crystal & space group & theory & calculated electronic band gap [eV] & measured \\
\hline
AlSiCN & #156 & GW (G0W0@r²SCAN) & 4.92 & - \\
BeB$_2$ON$_2$ & #36 & r²SCAN & 6.87 & - \\
iridium trifluoride & #167 & HSE06 & 3.31 & - \\
Al$_{24}$Pt$_9$Y$_4$ & #38 & r²SCAN & 0.00 & - \\
LiB$_6$C & #38 & r²SCAN+rVV10 & 1.34 & - \\
Al$_2$CaLi$_2$O$_2$N$_2$ & #84 & HSE06 & 4.98 & - \\
MgHfGe3O9 & R-3 & r²SCAN & 4.88 & - \\
Bi$_5$La$_3$O$_8$I$_4$Cl$_4$ & #25 & HSE06 & 2.35 & - \\
scheelite-type lutetium arsenate & - & HSE06 & 5.87 & - \\
InAuHf & #189 & r²SCAN & 0.00 & - \\
Be8Ge8BiP15 & P1 & r²SCANh & 0.58 & - \\
AlInMgTe$_4$ & #82 & HSE06 & 2.18 & - \\
Na12Fe12Te7SeO48 & R-3 & HSE06 & 3.67 & - \\
CuAgSrSiTe$_4$ & #82 & HSE06+D3 & 0.78 & - \\
Al$_3$Y$_4$Sr$_4$Ba$_4$SiO$_{17}$N$_2$F & #8 & HSE06 & 3.86 & - \\
Rb2BeGeTe2Se2 & C2/c & r²SCAN+rVV10 & 1.47 & - \\
Mg$_2$Li$_2$SbAs & #122 & HSE06 with spin-orbit coupling & 1.58 & - \\
radium telluride & #194 & HSE06 & 2.69 & - \\
Al$_4$YN$_5$ & #186 & HSE06 & 3.77 & - \\
β-tellurium dioxide & - & r²SCAN & 2.70 & optical gap 3.7 eV (optical absorption) \\
AlTa$_4$C$_3$ & #194 & HSE06 & 0.00 & band gap 0 eV (β, metallic, no gap) \\
potassium dititanate & #12 & r²SCAN & 3.80 & - \\
Cd$_2$MgTe$_3$ & #44 & HSE06 & 2.07 & - \\
Be$_2$Ge$_2$AsP$_3$ & #5 & G0W0 with spin-orbit coupling & 1.65 & - \\
RuGa$_2$KO$_6$ & #63 & r²SCAN+rVV10 & 1.22 & - \\
LuBaHO$_2$ & #74 & DD-RSH-CAM with spin-orbit coupling & 5.17 & - \\
CrSCl & Pmmn & HSE06 & 1.88 & - \\
Y$_2$CaTe$_4$ & #62 & HSE06 & 2.14 & - \\
Hf$_2$Cs$_2$CP$_2$ & #139 & r²SCAN+rVV10 & 0.00 & - \\
Al$_2$CaSiC$_3$ & #186 & DD-r²SCANH & 1.81 & - \\
Cu$_2$Ti$_2$P$_3$ & #166 & r²SCAN & 0.00 & - \\
Li11Hg4Sn4SbTe20 & I-4 & HSE06 & 0.99 & - \\